{"compound": "LuScIn2N4", "space_group": "Cmmm", "method": "DFT-PBEsol", "remark": "doubtful: the gap is so narrow that the bands may be inverted", "directionally averaged hole effective mass (harmonic mean) [m₀]": 0.484}
{"compound": "Ta2ZnAl", "space_group": "Amm2", "system": "+3% (001) biaxial strain, out-of-plane dimension fixed", "method": "PET-MAD-S 1.6 (machine-learned potential)", "remark": "without LO-TO splitting", "highest Γ-point phonon frequency [cm⁻¹]": 350}
{"compound": "AuO2F6", "space_group": "P-1", "system": "external pressure of 4 GPa", "expt.": "AuO2F6 (P-1) at ambient pressure: volume = 13.27 Å³/atom (diffraction)", "method": "CHGNet 0.3.0+D3(BJ) (machine-learned potential)", "cell volume per atom [Å³ per atom]": 12.2}
{"compound": "InGaAl2N4", "space_group": "P-42m", "system": "+2.4% biaxial strain in the (110) plane", "method": "MN15", "theoretical Eg (direct) [eV]": 4.419}
{"compound": "ScAgO2", "space_group": "P63/mmc", "system": "+1% (0001) biaxial strain, out-of-plane dimension fixed", "method": "DFT-PBEsol", "directionally averaged hole effective mass (harmonic mean) [m₀]": 1.697, "total energy per atom referenced to zero strain [meV atom⁻¹]": 2.013, "mean in-plane stress (negative in compression) [GPa]": 2.698}
{"compound": "Ta3Sn", "space_group": "Cmcm", "method": "DFT (r2SCAN)", "electronic DOS in a window of about ±0.2 eV centered on the Fermi energy [states/eV per atom]": 0.741}
{"compound": "Mg2ScWSO5", "space_group": "P1", "method": "DFT (r2SCAN)", "formation energy from the elements [eV per atom]": -2.52}
{"compound": "IrCo2Al3", "space_group": "Cmmm", "method": "DFT-PBEsol", "electronic DOS in a window of about ±0.2 eV centered on the Fermi energy [states/eV per atom]": 0.433, "Voigt–Reuss–Hill shear modulus [GPa]": 121.4, "Young's modulus (Voigt–Reuss–Hill average) [GPa]": 305.5, "direction-averaged Drude plasma frequency [eV]": 3.939, "directionally averaged resistivity–mean free path product [10⁻¹⁶ Ω m²]": 17.94, "isotropic Poisson ratio (VRH)": 0.258}
{"compound": "ordered GaP0.75As0.25", "space_group": "P3m1", "system": "ε_biax = +0.5% in the (11-20) plane", "method": "DFT-PBEsol", "theoretical Eg (direct) [eV]": 0.924}
{"compound": "rock-salt InN", "system": "-3% [110] uniaxial strain", "expt.": "unstrained InN (P63mc): volume = 15.39 Å³/atom (diffraction)", "method": "PBEsol+D3", "cell volume per atom [Å³ per atom]": 12.1}
{"compound": "V3Pd2", "space_group": "I4/mmm", "method": "WC", "electronic DOS in a window of about ±0.2 eV centered on the Fermi energy [states/eV per atom]": 0.930}
{"compound": "Zr3Co4Ge4", "space_group": "Immm", "method": "DFT (LDA)", "electronic DOS in a window of about ±0.4 eV centered on the Fermi energy [states/eV per atom]": 0.758}
{"compound": "Cu3V2O8", "space_group": "P-1", "method": "CHGNet 0.3.0 (machine-learned potential)", "remark": "without LO-TO splitting", "highest Γ-point phonon frequency [cm⁻¹]": 753}
{"compound": "In3GaAl2P4As2", "space_group": "Cm", "method": "DFT-PBEsol", "formation energy from the elements [eV per atom]": -0.33}
{"compound": "YAgZnAl2", "space_group": "I4mm", "method": "DFT-PBEsol", "lowest optical-branch frequency at the BZ center (negative for an imaginary mode) [cm⁻¹]": 100.5}
{"compound": "Pb5SSe2Te2", "space_group": "I4mm", "method": "hybrid DFT (HSE06)", "lattice parameter a [angstrom]": 4.443, "c-axis length [angstrom]": 31.87, "calculated density [g/cm^3]": 7.817, "average nearest-neighbor distance ⟨dNN⟩ [angstrom]": 2.966}